Calculated properties

Task: estimate the PET-MAD-S 1.6 (machine-learned potential) result for Ag2Cu2LaMg in P-3m1 (on the lattice of MgLaAg2Zn2) (remark: without LO-TO splitting).
Answer: maximum zone-center phonon frequency (no LO-TO splitting) 197 cm^-1

Q: What does hybrid DFT (HSE06) give for zircon-type lutetium orthovanadate (+0.8% biaxial strain in the (001) plane) (remark: without LO-TO splitting)?
A: The maximum zone-center phonon frequency (no LO-TO splitting) is 937 cm^-1.
As measured, unstrained LuVO4 (I41/amd) has a highest zone-centre phonon of 899 cm⁻¹ (Raman).

Q: What does PET-OMAD-S (machine-learned potential) give for B2HfRe in Amm2 (remark: without LO-TO splitting)?
A: The maximum zone-center phonon frequency (no LO-TO splitting) is 679 cm^-1.

Task: estimate the DFT (r2SCAN) result for MgPb5SSe5 in P2/m (remark: without LO-TO splitting).
Answer: maximum zone-center phonon frequency (no LO-TO splitting) 207 cm^-1

Q: What does DFT-PBEsol give for Ca4SSe3 in Cmmm (remark: without LO-TO splitting)?
A: The maximum zone-center phonon frequency (no LO-TO splitting) is 266 cm^-1.

Q: What does hybrid DFT (HSE06) give for BaCa2O2S2Sr in P3m1 (remark: without LO-TO splitting)?
A: The maximum zone-center phonon frequency (no LO-TO splitting) is 560 cm^-1.

Task: estimate the PET-OMAD-S+D3(BJ) (machine-learned potential) result for lithium zinc iodide in Cmmm (remark: without LO-TO splitting).
Answer: maximum zone-center phonon frequency (no LO-TO splitting) 327 cm^-1

Task: estimate the PET-OMAD-S (machine-learned potential) result for Ag2HgSSnTe3 in Cm (remark: without LO-TO splitting).
Answer: maximum zone-center phonon frequency (no LO-TO splitting) 294 cm^-1

Task: estimate the MACE-MPA-0 (machine-learned potential) result for Ge3Si7 in R3m (+0.75% biaxial strain in the (0001) plane) (remark: without LO-TO splitting).
Answer: maximum zone-center phonon frequency (no LO-TO splitting) 410 cm^-1
In experiments on Ge3Si7 (alloy, Fd-3m), the highest zone-centre phonon is 499 cm⁻¹ (film, Raman).

Task: estimate the DFT-PBEsol result for HfTiVN3 in P3m1 (remark: without LO-TO splitting).
Answer: maximum zone-center phonon frequency (no LO-TO splitting) 591 cm^-1

Q: What does DFT-PBEsol give for Ca5NbO6 in C2/m (+1.2% uniaxial strain along [100]) (remark: without LO-TO splitting)?
A: The maximum zone-center phonon frequency (no LO-TO splitting) is 431 cm^-1.

Q: What does PET-OMAD-S (machine-learned potential) give for LaPd2In in R-3m (remark: without LO-TO splitting)?
A: The maximum zone-center phonon frequency (no LO-TO splitting) is 169 cm^-1.

Task: estimate the hybrid DFT (HSE06) result for AgLaTe in P4/nmm (remark: without LO-TO splitting).
Answer: maximum zone-center phonon frequency (no LO-TO splitting) 142 cm^-1

Task: estimate the AM05 result for Heusler Co2MnSi in Fm-3m (remark: without LO-TO splitting).
Answer: maximum zone-center phonon frequency (no LO-TO splitting) 333 cm^-1

Task: estimate the DFT-PBEsol result for InFeB2O6 in R-3 (remark: not the ground state; without LO-TO splitting).
Answer: maximum zone-center phonon frequency (no LO-TO splitting) 1209 cm^-1

Q: What does hybrid DFT (HSE06) give for PdPtSr2 in R3m (remark: without LO-TO splitting)?
A: The maximum zone-center phonon frequency (no LO-TO splitting) is 178 cm^-1.

Q: What does rVV10 give for As5P3 in P3m1 (+3% uniaxial strain along [11-20], other dimensions held) (remark: without LO-TO splitting)?
A: The maximum zone-center phonon frequency (no LO-TO splitting) is 366 cm^-1.

Q: What does DFT (r2SCAN) give for BiO8Sb3 in C2 (+3% biaxial strain in the (001) plane, other dimensions held) (remark: without LO-TO splitting)?
A: The maximum zone-center phonon frequency (no LO-TO splitting) is 754 cm^-1.

Task: estimate the MACE-MPA-0 (machine-learned potential) result for MoRu3 in P6_3/mmc (on the lattice of MoCo3) (remark: without LO-TO splitting).
Answer: maximum zone-center phonon frequency (no LO-TO splitting) 367 cm^-1

Task: estimate the hybrid DFT (HSE06) result for Mg3Se5Zn2 in R-3m (remark: without LO-TO splitting).
Answer: maximum zone-center phonon frequency (no LO-TO splitting) 328 cm^-1

Q: What does DFT (r2SCAN) give for magnesium acetylide in P4_2/mnm (-0.5% biaxial strain in the (001) plane) (remark: without LO-TO splitting)?
A: The maximum zone-center phonon frequency (no LO-TO splitting) is 1986 cm^-1.

Task: estimate the DFT-PBEsol result for AuGaSrZn2 in Imm2 (remark: without LO-TO splitting).
Answer: maximum zone-center phonon frequency (no LO-TO splitting) 182 cm^-1

Q: What does PET-OMAD-S (machine-learned potential) give for BaCdO2 in R-3m (remark: without LO-TO splitting)?
A: The maximum zone-center phonon frequency (no LO-TO splitting) is 397 cm^-1.

Q: What does PBEsol0 give for Ga2N4ZnZr in I-4 (remark: without LO-TO splitting)?
A: The maximum zone-center phonon frequency (no LO-TO splitting) is 727 cm^-1.

Q: What does PET-OMAD-S (machine-learned potential) give for KPSSe2 in Immm (remark: without LO-TO splitting)?
A: The maximum zone-center phonon frequency (no LO-TO splitting) is 506 cm^-1.

Task: estimate the DFT (r2SCAN) result for Cu2HfP2 in P-3m1 (remark: without LO-TO splitting).
Answer: maximum zone-center phonon frequency (no LO-TO splitting) 359 cm^-1

Task: estimate the DFT (r2SCAN) result for GaI4In2Na in P2/m (remark: without LO-TO splitting).
Answer: maximum zone-center phonon frequency (no LO-TO splitting) 124 cm^-1

Task: estimate the DFT (r2SCAN) result for BrF2Na in P6_3/mmc (at 4 GPa) (remark: without LO-TO splitting).
Answer: maximum zone-center phonon frequency (no LO-TO splitting) 550 cm^-1

Q: What does DFT-PBEsol give for Rh2IrSb in I4/mmm (on the lattice of Rh2CoSb) (remark: without LO-TO splitting)?
A: The maximum zone-center phonon frequency (no LO-TO splitting) is 243 cm^-1.

Task: estimate the DFT (r2SCAN) result for CuIO6Sr in P312 (+1.5% uniaxial strain along [1-100]) (remark: without LO-TO splitting).
Answer: maximum zone-center phonon frequency (no LO-TO splitting) 703 cm^-1

Task: estimate the DFT (r2SCAN) result for Cs3Rb5S4 in Pm (remark: without LO-TO splitting).
Answer: maximum zone-center phonon frequency (no LO-TO splitting) 187 cm^-1

Task: estimate the SevenNet-l3i5 (machine-learned potential) result for BaIr2Sn2 in I4/mmm (remark: without LO-TO splitting).
Answer: maximum zone-center phonon frequency (no LO-TO splitting) 191 cm^-1